{"formula": "CaCdCu4O6", "sg": "Pmm2", "xc": "WC", "density of electronic states g(E) within roughly 0.4 eV on either side of the Fermi level [states/eV per atom]": 0.293}
{"formula": "LiCd2GaTe4", "sg": "I-4", "xc": "DFT-LDA", "compression modulus [GPa]": 39}
{"formula": "Sr4Zr3O10", "sg": "I4/mmm", "xc": "DFT (PBEsol)", "mh* (harmonic average over directions) [mₑ]": 1.343}
{"formula": "TiCoNiCu", "sg": "Pmmm", "xc": "DFT (PBEsol)", "transverse sound velocity vt of the polycrystalline aggregate [km/s]": 3.517, "Debye temperature from elastic wave velocities [K]": 518.2}
{"formula": "Zn4Cd6SeSTe8", "sg": "P1", "case": "+1% biaxial strain in the (001) plane", "xc": "Stillinger-Weber (force field)", "elastic strain energy [meV/atom]": 1.520, "direction-averaged in-plane stress σip (positive for tension) [GPa]": 0.810}
{"formula": "TaWNb2S8", "sg": "P3m1", "xc": "DFT (PBEsol)", "computed E_gap [eV]": 0.0}
{"formula": "LiSeAsS", "sg": "Cm", "xc": "MN12-SX", "remark": "doubtful", "effective mass of electrons [mₑ]": 0.12}
{"formula": "CuInOTe", "sg": "P4/nmm", "xc": "BEEF-vdW", "E_f [eV per atom]": -0.6}
{"formula": "PtNiAl2", "sg": "P4/mmm", "xc": "RPA@r2SCAN", "ΔE relative to Fm-3m [meV/atom]": 31.00}
{"formula": "CaWS4", "sg": "I4_1/a", "xc": "GW (G₀W₀@r2SCAN)", "onset energy of strong light absorption (abs. coeff. 10/μm) [eV]": 2.841, "optical reflectivity at a wavelength of 589 nm [%]": 23.43, "n(589 nm)": 2.876, "optical extinction coefficient at a wavelength of 589 nm": 0.000, "n(193 nm)": 2.102, "optical extinction coefficient at a wavelength of 193 nm": 1.501}
{"formula": "HfAgSi2", "sg": "P4/nmm", "xc": "LAK", "density of electronic states g(E) within roughly 0.2 eV on either side of the Fermi level [states/eV per atom]": 0.375}
{"formula": "CoAl5", "sg": "P-3m1", "case": "using the PtAl5 cell parameters", "xc": "WC", "net magnetization [Bohr magnetons per atom]": 0.1}
{"formula": "Pd8Sn2Bi", "sg": "C2/m", "xc": "r2SCAN meta-GGA", "atomic volume [Å3/atom]": 17}
{"formula": "Cs2Hg2Br2I3Cl", "sg": "Pm", "case": "ε_[001] = +0.8%, uniaxial", "xc": "DFT (PBEsol)", "effective mass of electrons [mₑ]": 0.56}
{"formula": "zinc-blende indium nitride", "case": "+4.5% shear, axes [110] and [001]", "xc": "rVV10", "elastic strain energy [meV/atom]": 7.738, "shear stress τ [GPa]": 3.390}
{"formula": "NaBaTiBiO6", "sg": "F-43m", "xc": "MACE-MPA-0 (machine-learned potential)", "atomic volume [Å3/atom]": 14}
{"formula": "Cd5Mg2Te7", "sg": "R3m", "case": "uniaxially strained by -2.4% along [0001], zero transverse strain", "xc": "DFT-LDA", "computed direct gap Eg,dir [eV]": 0.923}
{"formula": "Y6IrTeSe", "sg": "P-62c", "xc": "r2SCAN meta-GGA", "density of electronic states g(E) within roughly 0.4 eV on either side of the Fermi level [states/eV per atom]": 0.920}
{"formula": "C30H12O4", "sg": "P-1", "case": "pressure: 2 GPa", "xc": "HSE06+D3(BJ)", "computed E_gap [eV]": 1.7, "measured": "C30H12O4 (P-1): optical gap = 2.2 eV (film, UV-vis absorption onset)"}
{"formula": "CoCuInSb", "sg": "P2/m", "xc": "DFT (PBEsol)", "density of electronic states g(E) within roughly 0.2 eV on either side of the Fermi level [states/eV per atom]": 0.521}
{"formula": "C4H4AlI3N2", "sg": "P-1", "xc": "HSE06+D3(BJ)", "remark": "doubtful: it includes the strain energy of another functional's geometry", "E_f [eV per atom]": -0.3}
{"formula": "VZn3", "sg": "P6_3/mmc", "xc": "DFT-LDA", "density of electronic states g(E) within roughly 0.2 eV on either side of the Fermi level [states/eV per atom]": 0.799, "largest on-site spin moment [μ_B]": 0.998}
{"formula": "C2H3P", "sg": "Cmc2_1", "case": "pressure: 4.5 GPa", "xc": "vdW-DF-C09", "atomic volume [Å3/atom]": 9}
{"formula": "CrPd3", "sg": "I4/mmm", "case": "(001) plane strained biaxially by -2.4%, remaining dimensions unchanged", "xc": "DFT (PBEsol)", "elastic strain energy [meV/atom]": 21.55, "direction-averaged in-plane stress σip (positive for tension) [GPa]": -11.13}